With PET-OMat-S (machine-learned potential), we obtain for the (0 0 1) surface of ordered Hf0.5Zr0.5N [Pmmn] (film thickness 11.0 Å) a surface energy of 1.47 J/m². Calculations on hexagonal Y2O3 [P-3m1] with SevenNet-0 (machine-learned potential) yield a volume of 13.9 Å³ per atom. As measured, Y2O3 (Ia-3) has a volume of 14.81 Å³/atom (diffraction).